Simulation summary

| Crystal | Symmetry | Theory | Result | experiment |
|---|---|---|---|---|
| Ag₃YTe₃ | R3̄ | r²SCAN+rVV10 | main component Vzz of the EFG tensor at Ag -3.80 ×10²¹ V/m²; Ag-site field-gradient asymmetry parameter 0.88; main component Vzz of the EFG tensor at Y 1.94 ×10²¹ V/m²; Y-site field-gradient asymmetry parameter 0.00; main component Vzz of the EFG tensor at Te 9.47 ×10²¹ V/m²; Te-site field-gradient asymmetry parameter 0.17 | - |
| K2RuBr4Cl2 | C2/m | r²SCAN+rVV10 | main component Vzz of the EFG tensor at Cl 15.5 ×10²¹ V/m²; Cl-site field-gradient asymmetry parameter 0.03; size of the Cl NMR quadrupolar coupling CQ 30.7 MHz; frequency of the uppermost Cl NQR line 15.3 MHz | - |
| SrY2InO | P4/mmm | r2SCAN | main component Vzz of the EFG tensor at Sr -1.43 ×10²¹ V/m²; Sr-site field-gradient asymmetry parameter 0.00; size of the Sr NMR quadrupolar coupling CQ 10.5 MHz; frequency of the uppermost Sr NQR line 1.75 MHz; main component Vzz of the EFG tensor at Y -5.24 ×10²¹ V/m²; Y-site field-gradient asymmetry parameter 0.96 | - |
| Ti2AsSe6 | C2/m | r²SCAN+rVV10 | main component Vzz of the EFG tensor at Ti -1.70 ×10²¹ V/m²; Ti-site field-gradient asymmetry parameter 0.57; size of the Ti NMR quadrupolar coupling CQ 10.2 MHz; frequency of the uppermost Ti NQR line 2.11 MHz; main component Vzz of the EFG tensor at As 4.20 ×10²¹ V/m²; As-site field-gradient asymmetry parameter 0.30 | - |
| Au₂LaBa | P2₁/m | r2SCAN | main component Vzz of the EFG tensor at Ba -8.74 ×10²¹ V/m²; Ba-site field-gradient asymmetry parameter 0.90; size of the Ba NMR quadrupolar coupling CQ 49.9 MHz; frequency of the uppermost Ba NQR line 28.1 MHz; main component Vzz of the EFG tensor at La 5.90 ×10²¹ V/m²; La-site field-gradient asymmetry parameter 0.42 | - |
| ZrSrO₃ | R3̄c | r2SCAN | main component Vzz of the EFG tensor at Sr 5.55 ×10²¹ V/m²; Sr-site field-gradient asymmetry parameter 0.00; size of the Sr NMR quadrupolar coupling CQ 40.9 MHz; frequency of the uppermost Sr NQR line 6.82 MHz; main component Vzz of the EFG tensor at Zr 2.25 ×10²¹ V/m²; Zr-site field-gradient asymmetry parameter 0.00 | ZrSrO3 (Pnma): field gradient asymmetry 0.62 (for Sr, by nuclear magnetic resonance), quadrupole coupling 31.2 MHz (for Sr, for ⁸⁷Sr, by nuclear magnetic resonance) |
| Cs₂Sb₂B₂O₇ | P3̄m1 | r2SCAN | main component Vzz of the EFG tensor at Cs 7.42 ×10²¹ V/m²; Cs-site field-gradient asymmetry parameter 0.00; size of the Cs NMR quadrupolar coupling CQ 0.616 MHz; frequency of the uppermost Cs NQR line 0.132 MHz; main component Vzz of the EFG tensor at Sb -31.1 ×10²¹ V/m²; Sb-site field-gradient asymmetry parameter 0.00 | - |
| Cu₂ScY₃ | Pmc2₁ | r2SCAN | main component Vzz of the EFG tensor at Sc 1.41 ×10²¹ V/m²; Sc-site field-gradient asymmetry parameter 0.19; size of the Sc NMR quadrupolar coupling CQ 7.51 MHz; frequency of the uppermost Sc NQR line 1.60 MHz | - |